Compound  Space group  System  observed  Functional  Remark  Formation energy per atom [eV per atom]
AuAsTe4  C2/m  -  -  PET-OMat-S (machine-learned potential)  -  -0.03
Ag$_{2}$CdGeS$_{4}$  #33  -  -  PBEsol+D3  doubtful: it includes the strain energy of another functional's geometry  -0.40
Mg$_{2}$MnI$_{6}$ (magnesium manganese iodide)  #162  -  -  LDA  doubtful: it includes the strain energy of another functional's geometry  -1.12
MgB$_{2}$GeO$_{6}$  #148  -  -  LDA  doubtful: it includes the strain energy of another functional's geometry  -2.63
Sr$_{3}$V$_{2}$O$_{8}$ (strontium orthovanadate)  #5  -  -  r²SCAN  doubtful: it includes the strain energy of another functional's geometry  -3.15
Ba$_{2}$ZnSi$_{2}$O$_{7}$  #15  -  -  r2SCAN+D3(BJ)  -  -3.03
HfZrVS$_{6}$ (hafnium zirconium vanadium sulfide)  #149  sheet, 1L nanosheet  -  HSE06+D3(BJ)  doubtful: it includes the strain energy of another functional's geometry  -1.42
Pd$_{5}$Cu$_{2}$Sb (palladium copper antimonide)  #139  -  -  optPBE-vdW  doubtful: it includes the strain energy of another functional's geometry  -0.23
TiNb$_{3}$MoNi intermetallic  #139  -  -  HSE06  -  -0.10
LaAsP  #14  -  -  PBEsol  -  -1.08
YCo$_{4}$Sn$_{2}$Ge$_{4}$ (yttrium cobalt tin germanide)  #121  -  -  LDA  doubtful: it includes the strain energy of another functional's geometry  -0.40
NaLiTa$_{2}$S$_{4}$ (sodium lithium tantalum sulfide)  #164  -  -  r2SCAN+D3(BJ)-ATM  -  -1.50
Sr2Zn3Al  P-6m2  -  -  SG4  -  -0.16
CuAu-ordered copper indium sulfide  -  -  CuInS2 (I-42d): formation enthalpy = -221.7 kJ/mol  PET-OMAD-S (machine-learned potential)  -  -0.51
InGa3Te10  Cm  -  -  LDA  doubtful: it includes the strain energy of another functional's geometry  -0.17
CaPbGeO$_{4}$  #43  -  -  BEEF-vdW  -  -2.06
Cd4Hg2SeSTe4  C222, no. 21  -  -  LDA  doubtful: it includes the strain energy of another functional's geometry  -0.34
TaRu$_{3}$Co$_{2}$Al$_{4}$ intermetallic  #38  -  -  r²SCAN  -  -0.63
β-TiCu$_{4}$  -  -  formation enthalpy = -27.65 kJ/mol (calorimetry)  vdW-DF-cx  doubtful: it includes the strain energy of another functional's geometry  -0.09
Ca2Pt3InAl4  P-4m2  -  -  r2SCAN+SOC  doubtful: it includes the strain energy of another functional's geometry  -0.89
K$_{2}$O$_{6}$ICl  #6  -  -  MACE-MPA-0 (machine-learned potential)  -  -1.03
KNa$_{2}$VSe$_{4}$ (potassium sodium vanadium selenide)  #121  -  -  PET-OMAD-S (machine-learned potential)  -  -0.89
BaSr$_{2}$CaO$_{4}$ (barium strontium calcium oxide)  #123  -  -  HSE06  -  -2.71
Ni$_{5}$As$_{2}$ (nickel arsenide)  #72  -  Ni5As2 (P63cm): formation enthalpy = -251.1 kJ/mol, or -0.37178 eV/atom (single crystal, 298.15 K)  r2SCAN+rVV10  -  -0.22